Computed values

When LaAu$_{3}$GaAl (space group P2/m) is calculated with PBE, the lattice parameter a is 5.474 Å, the b is 4.511 Å, the cell length c is 5.588 Å, the mass per unit volume is 11.23 g/cm^3, the mean nearest-neighbour distance is 2.800 Å and the lattice angle β of the conventional cell is 117.7 °. We ran PBE on HfTi$_{2}$ZrO$_{8}$ (space group Pmm2) (strained +3.6% in shear between [010] and [001]) and found that its calculated E$_{gap}$ is 2.1 eV. We ran PBE on A15 Nb$_{3}$Pb (remark: doubtful: the average over energy may be far from the value at the Fermi level itself, and can even change the other way) and found that its electronic DOS in a window of about ±0.2 eV centered on the Fermi energy is 1.392 states/eV per atom. When marcasite-type RuAs$_{2}$ (space group Pnnm) (+1% axial strain in the [010] direction) is calculated with PBEsol (remark: without LO-TO splitting), the highest optical phonon frequency at Γ is 301 cm^-1. We ran MS2 on PbTiBr$_{6}$ (space group R3) and found that its reciprocal of the direction-averaged inverse hole effective mass is 1.396 m_e. When rocksalt SnSb (space group Fm$\bar{3}$m) is calculated with PW91, the volume is 29 Å^3/atom. Experiment gives it a volume of 28.79 Å³/atom (diffraction). When MoO3 (space group Pna21) (+1.5% shear strain between [001] and [010]) is calculated with LDA, the strain energy is 0.599 meV/atom and the τ$_{shear}$ is 0.897 GPa. When RbF (space group P6$_{3}$/mmc) is calculated with SCAN, the energy relative to the Pm$\bar{3}$m phase is 7.15 meV/atom. When Mg$_{2}$CdZnO$_{4}$ (space group P4mm) (-0.8% axial strain in the [110] direction) is calculated with PBEsol (remark: without LO-TO splitting), the highest optical phonon frequency at Γ is 564 cm^-1. When Y$_{3}$GeN$_{3}$O$_{2}$ (space group Fmm2) (+1.5% isotropic strain within the (001) plane) is calculated with r2SCAN, the longest Y–neighbour distance in the first coordination sphere is 2.816 Å and the ε$_{⊥}$ (normal to the (001) plane) is -0.919 %. When SbAlNP (space group R3m) is calculated with PBE, the volume is 19 Å^3/atom. We ran SevenNet-0 (machine-learned potential) on SrCaCd$_{2}$O$_{4}$ (space group P4/mmm) and found that its formation energy is -1.8 eV/atom. When Ti3MoN2 (space group C2221) is calculated with PBE, the formation energy is -1.1 eV/atom. We ran PBE on LuTaO$_{4}$ (space group R$\bar{3}$m) and found that its volume is 11 Å^3/atom. In the lab, LuTaO4 (P2/c) shows a volume of 11.92 Å³/atom (diffraction). We ran PBEsol on CdZn$_{2}$S$_{2}$Se (space group Imm2) and found that its formation energy is -0.7 eV/atom. We ran PBE+D3(BJ) on ZrTi$_{2}$SnTe$_{8}$ (space group C2/m) (-1.5% axial strain in the [010] direction) and found that its lattice parameter a is 12.67 Å, its b is 7.697 Å, its cell length c is 9.240 Å, its mass per unit volume is 6.571 g/cm^3, its mean nearest-neighbour distance is 2.793 Å and its min. Sn–1NN distance is 2.937 Å.